Computed values

According to PET-MAD-S 1.6+D3(BJ) (machine-learned potential), Li5HF4 (R-3m) ((0001) plane strained biaxially by +4.5%, remaining dimensions unchanged) has a strain energy Es of 15.68 meV per atom and a mean biaxial stress (tension positive) of 6.508 GPa.

According to LDA (VWN), FePtSe (P-3m1) has a DOS within ~0.2 eV of EF of 0.767 states/eV per atom, a spin polarization ratio near the Fermi energy of 14.04 % and a highest spin magnetic moment among all atomic sites of 2.190 μB.

According to HSE06+D3, S (P21/c) has a calculated energy gap of 3.52 eV. In the lab, S (orthorhombic, Fddd) shows a band gap of 2.6 eV.

At the MACE-MPA-0 (machine-learned potential) level, Ba2SnTe3 (C2/c) (+1.5% biaxial strain in the (001) plane) shows a strain energy Es of 3.071 meV per atom and a mean biaxial stress (tension positive) of 0.781 GPa.

According to HSE, Cd2Zn4S2TeSe3 (Cm) has a cell volume per atom of 24.8 Å³/atom.

At the LDA level, FeSi-type MnSi shows a DOS within ~0.2 eV of EF of 0.951 states/eV per atom, a spin polarization ratio near the Fermi energy of -6.58 % and a highest spin magnetic moment among all atomic sites of 0.611 μB. Experimentally, MnSi (P213) has an ordered moment of 0.4 μB (cubic B20, for Mn, helimagnetic ordered state).

At the r²SCAN level, Ni2CrTaO6 (R3) (remark: doubtful) shows a conduction-band effective mass of 3.04 m_e.

At the SevenNet-0 (machine-learned potential) level, LaScAl2O6 (P4/mmm) shows a cell volume per atom of 10.4 Å³/atom.

According to MACE-MPA-0 (machine-learned potential), SnGe3Te4 (Pmmm) (external pressure of 2 GPa) has a cell volume per atom of 27.3 Å³/atom.

At the GGA-PBEsol level, CaGaAsO (P63mc) shows a ΘD (elastic) of 363.0 K.

At the r²SCAN level, VRe7 (P4/mmm) shows a stiffness matrix element C33 of 483.3 GPa, a stiffness matrix element C44 of 187.1 GPa, a νH of 0.322, a longitudinal wave velocity of the polycrystalline aggregate of 5.386 km/s, a transverse wave speed cT in a polycrystalline solid of 2.759 km/s and a ΘD (elastic) of 376.6 K.

At the GGA-PBEsol level, Hf2S (P63/mmc) ([1-100] axis strained uniaxially by -1.6%) (remark: doubtful) shows a DOS within ~0.2 eV of EF of 0.474 states/eV per atom.

According to PBEsol+DMFT, FeCo5Zn2 (I4/mmm) has a largest persistent d-electron local moment in the paramagnet of 2.262 μB and a max. d-shell μ_inst of 2.577 μB.

At the PET-OMat-S (machine-learned potential) level, ZrMoSi (Pnma) (-1% biaxial strain in the (100) plane) shows a strain energy Es of 3.568 meV per atom and a mean biaxial stress (tension positive) of -3.377 GPa.

According to LDA, WMoO6 (R3m) (-1.5% biaxial strain in the (0001) plane, other dimensions held) has a calculated direct band gap of 1.967 eV.

According to PET-MAD-S 1.6 (machine-learned potential), rock-salt SnTe (Fm-3m) ([001] axis strained uniaxially by -0.8%) has a strain energy Es of 0.651 meV per atom and an applied uniaxial stress (σ > 0 for tension) of -0.821 GPa.

At the GGA-PBEsol level, Ti6CrSb2 (Amm2) ([001] axis strained uniaxially by +1%) shows a DOS within ~0.2 eV of EF of 1.086 states/eV per atom, a strain energy Es of 0.117 meV per atom and an applied uniaxial stress (σ > 0 for tension) of 0.606 GPa.

At the SG4 level, MgYAg2 (P4/mmm) shows a DOS within ~0.2 eV of EF of 0.596 states/eV per atom and an average band velocity magnitude at EF of 5.578 10⁵ m/s.

At the LDA level, AuCd4 (I4/m) shows a cell volume per atom of 18.2 Å³/atom.

According to GGA-PBEsol, Nb4Mn (I4/m) (cell parameters taken from V4Mn) has a DOS within ~0.2 eV of EF of 0.610 states/eV per atom.

According to GAM, MgPb3SnTe5 (R3m) (R3m chemical order, 21% hetero-pairs) (remark: doubtful: it includes the strain energy of another functional's geometry) has a formation energy of -0.22 eV per atom.

According to TASK, HgCd5S2Te4 (P3m1) has a conduction-band effective mass of 0.15 m_e.

According to GGA-PBEsol, Mo3Al4 (I4/mmm) (remark: without LO-TO splitting) has an ω_max(Γ) of 345 cm^-1.

According to r²SCAN, Rh3Ni5 (I-4m2) has a DOS within ~0.2 eV of EF of 1.000 states/eV per atom, a spin polarization ratio near the Fermi energy of -49.24 % and a highest spin magnetic moment among all atomic sites of 1.009 μB.

According to HSE, RbLiMoO4 (P31c) (-0.5% equibiaxial strain in (0001)) has a calculated energy gap of 6.21 eV.

According to N12, Sr3N2 (R-3c) has a cell volume per atom of 22.2 Å³/atom.

At the r²SCAN level, Mg2NbO3 (C2/m) (remark: doubtful: a missing or small moment may come from starting with too little spin, or none) shows a DOS within ~0.4 eV of EF of 0.324 states/eV per atom.

According to PET-MAD-S 1.6+D3(BJ) (machine-learned potential), C30H12O4 (P-1) (at 4 GPa) has a cell volume per atom of 8.1 Å³/atom. As measured, C30H12O4 (P-1) at ambient pressure has a volume of 9.88 Å³/atom (298 K, diffraction).

At the GGA-PBEsol level, Cu7Ag (P-6m2) (+0.75% equibiaxial strain in (10-10)) shows a cell volume per atom of 12.2 Å³/atom.

According to GGA-PBEsol, ScAl2BN4 (P2/m) (cell parameters taken from GaAl2BN4) has a calculated direct band gap of 1.664 eV.

At the PET-OMat-S (machine-learned potential) level, YPt2Sb (P63/mmc) shows a polycrystalline shear modulus in the Voigt-Reuss-Hill approximation of 40.42 GPa, a Hill Young's modulus EH of 108.8 GPa, a stiffness matrix element C11 of 179.9 GPa, a stiffness matrix element C12 of 125.9 GPa, a stiffness matrix element C13 of 72.23 GPa and a stiffness matrix element C33 of 170.0 GPa.

According to v2-sregTM, Cu2MnGaSe4 (I-42m) has a magnetization M of 0.50 μ_B/atom.